Computed values

monoclinic Ba2Hf3S8 in C2/m by r2SCAN meta-GGA => ε(0) 17.9
rhombohedral CuFe2IO6 in R3 by MVS => net spin moment 0.00 μB/atom
monoclinic Fe2As2O7 in C2/m by CHGNet 0.3.0 (machine-learned potential) (remark: doubtful: it relaxed to a cell whose proportions differ from the given one's by over 8%; without LO-TO splitting) => highest phonon wavenumber at q = 0 (without LO–TO splitting) 792 cm⁻¹
tetragonal ordered BaSr0.5Ca3.5Mg in I4mm by rev-vdW-DF2 => electronic DOS in a window of about ±0.4 eV centered on the Fermi energy 1.291 states/eV per atom
monoclinic ordered MnCd0.5Hg0.5S1.5Se0.5 in Pm by MACE-MPA-0 (machine-learned potential) (remark: not the ground state) => lowest ω_opt(Γ) (< 0 if imaginary) 27.78 cm⁻¹
tetragonal ZrSnO4 in I-4m2 by r2SCAN meta-GGA => computed minimum direct band gap 4.210 eV
monoclinic ordered FrRbAg2Te0.5Se1.5 in Cm by HSE06 hybrid DFT (remark: doubtful: it includes the strain energy of another functional's geometry) => alloy formation enthalpy from the P-3m1 parent compounds FrRbAg2Te2 and FrRbAg2Se2 6.247 meV per atom
hexagonal TiTaAlC in P63mc by DFT-LDA => electronic DOS in a window of about ±0.2 eV centered on the Fermi energy 0.346 states/eV per atom
Ba2PdLi in R3m by vdW-DF-C09 => electronic DOS in a window of about ±0.2 eV centered on the Fermi energy 0.841 states/eV per atom, mean carrier speed at the Fermi energy 3.166 10⁵ m/s
MgTaRu2 in P4/mmm by PBEsol+DMFT => maximum dynamically screened moment of a d shell in the paramagnetic state 0.059 μ_B, max. instantaneous d moment 1.422 μ_B, mass enhancement m*/m 1.100
Ta2O5 in Cmmm, +0.8% biaxial strain in the (010) plane by r2SCAN meta-GGA => volume 13.9 Å3/atom; vs observed: unstrained Ta2O5 (Pmmm): volume = 12.73 Å³/atom (diffraction)
monoclinic Ge6S5Te in C2/m by DFT (PBEsol) => volume 20.2 Å3/atom
orthorhombic CaLaPdZn2 in Imm2, +2.4% isotropic strain within the (100) plane by SevenNet-l3i5 (machine-learned potential) => energy relative to the unstrained structure 5.700 meV per atom, mean in-plane stress (negative in compression) 1.578 GPa
trigonal In4N2PBi in P3m1 by PET-OMat-S (machine-learned potential) (remark: doubtful: the cell is unstable against strain in DFT) => K_0 54 GPa
tetragonal HfIn2 in P4/mmm by DFT (PBEsol) => volume 22.8 Å3/atom
rhombohedral ordered Ga0.25Al0.75As0.75P0.25 in R3m by r2SCAN meta-GGA => crystal density 3.794 g/cm³, average nearest-neighbour interatomic distance 2.414 Å, a 7.954 Å, unit-cell edge length c 9.741 Å, mean P-site bond distance (CN = 4) 2.395 Å